Computed values

monoclinic Zr2Se3S (Cm), +1% (100) biaxial strain, out-of-plane dimension fixed by HSE06@PBE (remark: doubtful: the step to a band edge, which was taken from another method's bands, may not hold here) → calculated energy gap 1.04 eV
BaCa4Si3 (P4/mmm) by SevenNet-l3i5 (machine-learned potential) → elastic stiffness c44 19.05 GPa, Poisson's ratio from the Hill-averaged bulk and shear moduli 0.285, longitudinal acoustic velocity (polycrystalline average) 4.895 km/s, aggregate shear-wave velocity VS 2.686 km/s, Debye temperature (elastic) 286.4 K
MoWS4, sheet by PBE → IP 5.80 eV
tetragonal Ba4SrO5 (I4/mmm) by SevenNet-0 (machine-learned potential) → Hill-averaged shear modulus GH 32.07 GPa, Hill-averaged Young's modulus 82.84 GPa, elastic stiffness c11 110.5 GPa, elastic stiffness c12 46.17 GPa, elastic stiffness c13 44.57 GPa, elastic stiffness c33 104.7 GPa
tetragonal RuCoSi4 (P4/mmm) by PBEsol → density of states within about 0.2 eV of the Fermi energy 0.439 states/eV per atom
GaS, two-dimensional structure by r²SCAN+D3(BJ) → IP 6.52 eV
monoclinic In6PAs2Sb3 (Cm) by MACE-MPA-0 (machine-learned potential) → E_f -0.01 eV per atom
tetragonal KNa2LiO2 (I4mm) by PBEsol+D4 → average volume per atom 16.1 Å³/atom
Ga3AlSb4 (P-4m2) by PBEsol (remark: without LO-TO splitting) → highest optical phonon frequency at Γ 329 cm-1
AuCu3InBi (P-6m2) by PET-MAD-S 1.6 (machine-learned potential) (remark: without LO-TO splitting) → highest optical phonon frequency at Γ 178 cm-1
SrCa6Pb (P4/mmm) by PBEsol → average volume per atom 37.2 Å³/atom
cubic Sn3N4 (I-43d) by revPBE+D3(BJ) → incompressibility 58 GPa [experiment: Sn3N4 (γ, spinel, Fd-3m): bulk modulus = 149 GPa (equation of state)]
ScTiTaO6 (P42nm) by PBE → E_f -3.13 eV per atom
tetragonal Ba2ZrSnO6 (P4/mmm), -1.2% (001) biaxial strain by r2SCAN → effective mass of electrons 0.32 m_e
orthorhombic Al4PAs2Sb (Pmm2), under uniaxial strain of -0.5% in the [001] direction by GLLB-SC → calculated Eg^dir 1.799 eV
monoclinic Fe3CoNi8 (P2/m), +3% (010) biaxial strain by LDA → density of states within about 0.4 eV of the Fermi energy 0.898 states/eV per atom, spin polarization near the Fermi level -48.81 %, largest atomic spin magnetic moment 2.731 Bohr magnetons, E(ε) − E(0) 15.44 meV per atom, mean in-plane stress (negative in compression) 7.447 GPa
rocksalt VC by PBE → average volume per atom 9.0 Å³/atom [experiment: volume = 9.14 Å³/atom (diffraction)]
hexagonal Mg4InCrO7 (P63/mmc) by PBE+U → a-axis length 3.346 angstrom, unit cell dimension c 32.83 angstrom
monoclinic Ti3SiSe8 (C2/m) by LDA → average volume per atom 20.6 Å³/atom
orthorhombic Bi2Ga2Al2Se9 (Pbam) by MACE-MPA-0 (machine-learned potential) → frequency of the lowest Γ-point optical mode (negative values denote imaginary frequencies) -97.93 cm-1
4H-GeC by LDA → frequency of the lowest Γ-point optical mode (negative values denote imaginary frequencies) 124.4 cm-1
hexagonal TaSiC2 (P63mc), P = 5 GPa by PW91 → density of states within about 0.2 eV of the Fermi energy 0.339 states/eV per atom
orthorhombic CdSSe4 (Pmn21) by PBEsol (remark: doubtful) → effective mass of electrons 0.41 m_e
NaMg14V (P-6m2) by LDA (VWN) → total magnetic moment per atom 0.19 Bohr magnetons per atom